Calculated properties

compound & symmetry & system & functional & remark & result & expt. \\
\hline
ferric arsenate & C2, no. 5 & - & DD-RSH-CAM & - & calculated widest gap near the Fermi level 7.688 eV; calculated gap between filled and empty levels 7.688 eV; largest spin moment on one atom 4.281 μB & FeAsO4 (P21/c): ordered moment 4.01 μB (for Fe, 4.2 K, time-of-flight neutron powder diffraction) \\
rhombohedral lanthanum gallate & - & Eu$_{La}$, 25% Eu substitution & HSE06 & - & calculated widest gap near the Fermi level 3.294 eV; calculated gap between filled and empty levels 2.068 eV; net spin moment of the cell 6 μB; largest spin moment on one atom 5.916 μB & undoped LaGaO3 (Pnma): band gap 4.4 eV \\
KBOC & R3m, no. 160 & Va$_{O}^{0}$ (site 1 of 3), 60-atom simulation cell & GGA-PBEsol & - & calculated widest gap near the Fermi level 3.933 eV; calculated gap between filled and empty levels 3.933 eV & - \\
Ca$_4$IrO$_6$ & R-3c, no. 167 & - & HSE06 & - & calculated widest gap near the Fermi level 2.647 eV; calculated gap between filled and empty levels 0.990 eV; largest spin moment on one atom 0.693 μB & ordered moment 0.42 μB (for Ir, taking the moments' arrangement from a calculation, at 4 K, by neutron diffraction, on a powder) \\
PbTi$_2$SnO$_6$ & Amm2, no. 38 & H$_{i}^{0}$, 30-atom simulation cell & DD-r2SCANH & - & calculated widest gap near the Fermi level 1.782 eV; calculated gap between filled and empty levels 0.759 eV; largest spin moment on one atom 0.506 μB & - \\
Ga$_6$PAs$_2$Sb$_3$ & Cm, no. 8 & Sb$_{As}^{0}$ (site 2 of 2), 36-atom simulation cell & r²SCAN & - & calculated widest gap near the Fermi level 0.282 eV; calculated gap between filled and empty levels 0.282 eV & - \\
Mg$_2$GeSiN$_4$ & Pmn2$_1$, no. 31 & - & CAM-B3LYP & - & calculated widest gap near the Fermi level 7.332 eV; calculated gap between filled and empty levels 7.332 eV & - \\
Ga$_6$Al$_2$As$_7$Sb & Pmm2, no. 25 & - & LAK & - & calculated widest gap near the Fermi level 1.387 eV; calculated gap between filled and empty levels 1.387 eV & - \\
Ta2O5 & Pmmn & - & GW (G0W0 from r2SCAN) & - & calculated widest gap near the Fermi level 3.952 eV; calculated gap between filled and empty levels 3.952 eV & Ta2O5 (phase not stated): band gap 4.2 eV (300 K) \\
4H-silicon carbide & - & Na$_{Si}$ (site 2 of 2), on 1 of 16 sublattice sites & HSE06 & doubtful & calculated widest gap near the Fermi level 0.965 eV; net spin moment of the cell 0.500 μB; largest spin moment on one atom 0.127 μB & undoped SiC (4H, P63mc): band gap 3.23 eV (300 K) \\
MgCd$_4$Zn$_3$O$_8$ & P3m1, no. 156 & Va$_{Zn}^{0}$ (site 2 of 3), 48-atom simulation cell & r²SCAN & - & calculated widest gap near the Fermi level 0.533 eV; calculated gap between filled and empty levels 0.000 eV & - \\
In$_8$PAs$_7$ & Amm2, no. 38 & Fe$_{In}$ (site 3 of 5), on 1 of 16 sublattice sites & HSE06 & - & calculated widest gap near the Fermi level 0.575 eV; calculated gap between filled and empty levels 0.575 eV; net spin moment of the cell 5 μB; largest spin moment on one atom 3.829 μB & - \\